Computed values

B19 IrMo (-1% uniaxial strain along [001]) was studied in DFT-PBEsol, where its lowest optical-branch frequency at the BZ center (negative for an imaginary mode) equals 107.7 cm⁻¹.
InN3Sc2 [Immm, #71] was studied in B3PW91, where its theoretical VBM–CBM gap equals 2.58 eV.
Within DFT-r2SCAN, C6Mo2NbTa3 [P3m1, #156] is found to have a volumetric mass density of 11.44 g cm⁻³, a mean distance to the closest neighbouring atom of 2.209 Å, a unit cell dimension a of 3.140 Å, a c lattice constant of 15.30 Å and an average nearest-neighbor distance at the 6-coordinate Mo site of 2.210 Å.
AgBaCaIrN [Imma, #74] was studied in MACE-MPA-0 (machine-learned potential), where its G_Hill equals 25.44 GPa, its Hill-averaged Young's modulus equals 65.47 GPa, its highest zone-center phonon frequency of the computed cell equals 583.7 cm⁻¹, its Ba2IrAgN–Ca2IrAgN mixing energy (P4/mmm endmembers as reference) equals 49.69 meV atom⁻¹, its Poisson's ratio (Voigt–Reuss–Hill average) equals 0.287 and its polycrystalline P-wave velocity equals 3.482 km/s.
In4BiSb3 [P-43m] (+1.6% uniaxial strain along [001]) was studied in DFT-PBEsol, where its cell volume per atom equals 35.6 Å3/atom.
Within DFT-PBEsol, CdY2Zn3Zr2 [I4mm, #107] is found to have a cell volume per atom of 20.5 Å3/atom.
As measured, GaS (P63/mmc) has a thermal conductivity of 10 W/(m K) (single crystal, in the basal plane, 295 K, steady-state heat flow). Within rev-vdW-DF2, gallium monosulfide (GaS) [R-3m, #166] (remark: doubtful: two programs disagree under rev-vdW-DF2) is found to have a phonon thermal conductivity along the c-axis at 300 K of 2.599 W m⁻¹ K⁻¹.
MoN2 [P63/mmc] (+0.8% uniaxial strain along [1-100]) was studied in RS-DDH, where its theoretical VBM–CBM gap equals 1.40 eV.
Bi2O5V [Cmc21, #36] was studied in DFT (LDA), where its DOS near EF (about ±0.4 eV) equals 0.340 states/eV per atom, its spin polarization around the Fermi energy equals 19.68 % and its largest on-site spin moment equals 0.395 μB.
AlAs2GaMg2O2 [Pc, #7] was studied in DFT-PBEsol (remark: doubtful), where its relative permittivity εr (electronic contribution, averaged over directions) equals 8.249 and its mean long-wavelength refractive index equals 2.872.
Ge2Pd3Pt3Si [Amm2, #38] was studied in DFT-PBEsol, where its ΘD (elastic) equals 270.8 K.
In4Pt [Pm-3m, #221] was studied in HISS+SOC, where its theoretical VBM–CBM gap equals 0.00 eV.